{"compound": "trigonal CaO3Zn2", "space_group": "P3m1, no. 156", "method": "GW (G0W0 from PBE)", "computed band gap [eV]": 2.39}
{"compound": "rhombohedral Ag6F8Sr", "space_group": "R-3, no. 148", "method": "HSE", "computed band gap [eV]": 2.44}
{"compound": "hexagonal ScZr8", "space_group": "P6/mmm, no. 191", "method": "HSE", "computed band gap [eV]": 0.00}
{"compound": "Mo2O2ICl7", "space_group": "P1", "system": "-0.75% biaxial strain in the (100) plane", "method": "HSE", "computed band gap [eV]": 1.24}
{"compound": "K2HgSnSe4", "space_group": "I-42m", "method": "HSE", "computed band gap [eV]": 2.45, "experimental value": "K2HgSnSe4 (tetragonal): band gap 2.01 eV"}
{"compound": "NbNi", "space_group": "Pmma", "method": "GGA-PBEsol", "computed band gap [eV]": 0.00}
{"compound": "tetragonal Cu2GeMgSe4", "space_group": "I-42m, no. 121", "method": "PBEsol+D3(BJ)", "computed band gap [eV]": 0.00}
{"compound": "tetragonal FeNiPtTi", "space_group": "P4mm, no. 99", "method": "GGA-PBEsol", "computed band gap [eV]": 0.00}
{"compound": "tetragonal PuSe2", "space_group": "P4/nmm, no. 129", "system": "+1.5% biaxial strain in the (001) plane, other dimensions held", "method": "HSE", "computed band gap [eV]": 0.00}
{"compound": "tetragonal Fe5GaIn2", "space_group": "P4/mmm, no. 123", "method": "GAM", "computed band gap [eV]": 0.00}
{"compound": "Cr5NiTe8", "space_group": "P2/m", "system": "-1.5% biaxial strain in the (001) plane", "method": "HSE", "remark": "doubtful", "computed band gap [eV]": 0.00}
{"compound": "W2NiPt", "space_group": "Pmmm", "method": "WC", "computed band gap [eV]": 0.00}
{"compound": "monoclinic Br4Cl2LuY", "space_group": "C2, no. 5", "method": "HSE06+D3", "computed band gap [eV]": 5.39}
{"compound": "monoclinic Br4Cl2CsLiTe", "space_group": "C2, no. 5", "system": "at 8 GPa", "method": "GW (G0W0 from r2SCAN)", "computed band gap [eV]": 3.38}
{"compound": "monoclinic GePb2S4", "space_group": "P2_1/m, no. 11", "method": "HSE", "computed band gap [eV]": 2.31, "experimental value": "GePb2S4 (α, monoclinic, P21/c): band gap 2.29 eV"}
{"compound": "orthorhombic O2Sr", "space_group": "Pnma, no. 62", "system": "-1.6% biaxial strain in the (001) plane", "method": "GGA-PBEsol", "computed band gap [eV]": 2.55}
{"compound": "powellite (CaMoO4)", "method": "rMS-RPBEl", "computed band gap [eV]": 3.80, "experimental value": "band gap 3.79 eV (tetragonal scheelite, powder, UV-vis diffuse reflectance)"}
{"compound": "monoclinic BaBiO3", "space_group": "C2/m, no. 12", "system": "+3% uniaxial strain along [001], other dimensions held", "method": "LAK", "computed band gap [eV]": 0.65}
{"compound": "B2 AlRh", "space_group": "Pm-3m, no. 221", "system": "+1.5% biaxial strain in the (001) plane", "method": "HSE", "computed band gap [eV]": 0.00}
{"compound": "orthorhombic SiTi", "space_group": "Cmmm, no. 65", "system": "+1% uniaxial strain along [001]", "method": "GW (G0W0 from PBE)", "computed band gap [eV]": 0.00, "experimental value": "unstrained SiTi (Pnma): band gap 0 eV (metallic, no gap)"}
{"compound": "La5YAs6", "space_group": "C2/m", "method": "HSE", "computed band gap [eV]": 0.00}
{"compound": "cubic H4Si", "space_group": "I-43m, no. 217", "method": "r2SCAN+D3(BJ)", "computed band gap [eV]": 7.33}
{"compound": "hexagonal N3W2", "system": "at 3 GPa", "method": "HSE03", "computed band gap [eV]": 0.00}
{"compound": "Co3Ni5", "space_group": "Pmm2", "method": "MS0", "computed band gap [eV]": 0.00}